Computed values

KBe2BO3F2 in R32, at 15 GPa | GW (G0W0@PBE) | calculated lowest direct bandgap 11.84 eV; vs experiment: KBe2BO3F2 (R32) at ambient pressure: optical gap 8.43 eV (UV absorption edge)
monoclinic Pt3NbSSe7 in Pm | PBE+D3(BJ) | calculated electronic band gap 0.00 eV